DFT results

Calculations on SrYMg$_4$Pt$_2$ (Amm2) (+1% uniaxial deformation along [100]) with HSE06 yield a volume of 23.2 Å³ per atom.
Calculations on Cu$_5$AuSn$_2$ (Amm2) ((001) biaxial strain, ε = -1.5%) with SevenNet-l3i5 (machine-learned potential) yield a volume of 15.5 Å³ per atom.
With SevenNet-l3i5 (machine-learned potential), we obtain for Cs$_2$KCrBrCl$_5$ (I4mm) a volume of 32.6 Å³ per atom.
When unstrained CaMoO4 (I41/a) is measured, the volume is 12.98 Å³/atom (diffraction). With PBEsol, we obtain for powellite (calcium molybdate) ((100) biaxial strain, ε = +0.8%) a volume of 12.9 Å³ per atom.
With PET-MAD-S 1.6 (machine-learned potential), we obtain for In$_4$Ga$_2$AlP$_7$ (R3m) (+0.5% uniaxial deformation along [1$\bar{1}$00]) a volume of 23.4 Å³ per atom.
With SevenNet-l3i5 (machine-learned potential), we obtain for TiHf$_2$NbO$_8$ (Cm) (-2.4% uniaxial deformation along [001]) a volume of 13.4 Å³ per atom.
With PBEsol, we obtain for AlGaWO$_6$ (P$\bar{3}$1c) a volume of 9.9 Å³ per atom.
Calculations on ordered Si$_{0.5}$Ge$_{0.4}$Sn$_{0.1}$ (Imm2) with PET-OMat-S (machine-learned potential) yield a volume of 23.1 Å³ per atom.
Calculations on KLaRu$_2$O$_6$ (P4/mmm) with SevenNet-l3i5 (machine-learned potential) yield a volume of 12.7 Å³ per atom.
Calculations on Hf$_4$Al$_3$ (P6/mmm) ((0001) biaxial strain, ε = +1.5%) with PET-OMat-S (machine-learned potential) yield a volume of 19.5 Å³ per atom.
When LaCo2As2 (I4/mmm) is measured, the volume is 17.21 Å³/atom (298 K, diffraction). Calculations on LaCo$_2$As$_2$ (I4/mmm) with r2SCAN yield a volume of 17.3 Å³ per atom.
Calculations on InAl$_2$P$_3$ (C2/m) (pressure: 1 GPa) with PBEsol yield a volume of 22.1 Å³ per atom.
With PET-OMat-S (machine-learned potential), we obtain for Ti2NbCo6Ni3 (R3m) (-0.5% biaxial strain in the (11-20) plane) a volume of 11.7 Å³ per atom.
With r2SCAN, we obtain for IrPtRh4Ni2Al8 (Imm2) a volume of 13.1 Å³ per atom.
Calculations on SrVF$_6$ (Fm$\bar{3}$m) with PBEsol yield a volume of 19.0 Å³ per atom.
Calculations on Ba2TiRuO6 (P4/mmm) (P4/mmm order with 33% unlike pairs) with PBEsol yield a volume of 12.5 Å³ per atom.
Calculations on SrNbNO$_2$ (Ima2) (pressure: 15 GPa) with HSE06 yield a volume of 12.3 Å³ per atom.
With HSE06, we obtain for GaAlBAs$_2$P (P1) a volume of 18.7 Å³ per atom.
With MACE-MPA-0 (machine-learned potential), we obtain for Sc2Ge2O7 (C2/c) a volume of 12.8 Å³ per atom.
With PET-OMAD-S (machine-learned potential), we obtain for GaB$_4$AsSb$_4$ (Cm) ((001) biaxial strain, ε = -2.4%) a volume of 18.0 Å³ per atom.
With HSE06, we obtain for CaSn4Se5 (R-3m) a volume of 27.2 Å³ per atom.
As measured, C8H4N2 (P21/c) at ambient pressure has a volume of 11.77 Å³/atom (293 K, diffraction). With r2SCAN+D3(BJ), we obtain for C$_8$H$_4$N$_2$ (P2$_1$/c) (pressure: 3 GPa) a volume of 9.4 Å³ per atom.
With PBEsol, we obtain for Nb4Mo8IrRh3 (Cm) (+3% biaxial strain in the (001) plane) a volume of 16.2 Å³ per atom.
With PBEsol, we obtain for ordered Cd$_{0.25}$Mg$_{0.75}$S$_{0.75}$Te$_{0.25}$ (R3m) a volume of 25.4 Å³ per atom.
Calculations on BaAgCuPb2 (P4/nmm) with HSE12 yield a volume of 27.0 Å³ per atom.
With PET-OMat-S (machine-learned potential), we obtain for MnAl2 (P4/mmm) a volume of 16.0 Å³ per atom.
With PET-OMAD-S (machine-learned potential), we obtain for RhAuCu4 (Pmmm) (+1.5% biaxial strain in the (001) plane) a volume of 12.9 Å³ per atom.
With PBEsol, we obtain for RuCo$_2$GeSi$_2$ (Amm2) a volume of 11.7 Å³ per atom.
Calculations on Nb$_3$Ru (Pm$\bar{3}$n) (-1% uniaxial deformation along [111]) with r2SCAN+rVV10 yield a volume of 16.8 Å³ per atom.
With BEEF-vdW, we obtain for Sc$_3$Co$_2$Ga (P4/mmm) (non-spin-polarized) a volume of 16.5 Å³ per atom.
Calculations on Ti$_6$NbAl$_5$ (P2/m) (pressure: 12 GPa) with PET-MAD-S 1.6 (machine-learned potential) yield a volume of 14.9 Å³ per atom.
Experiment gives C4H4N2O3 (P-1) at ambient pressure a volume of 9.08 Å³/atom (150 K, diffraction). Calculations on C4H4N2O3 (P-1) (at 3 GPa) with CHGNet 0.3.0+D3(BJ) (machine-learned potential) yield a volume of 7.7 Å³ per atom.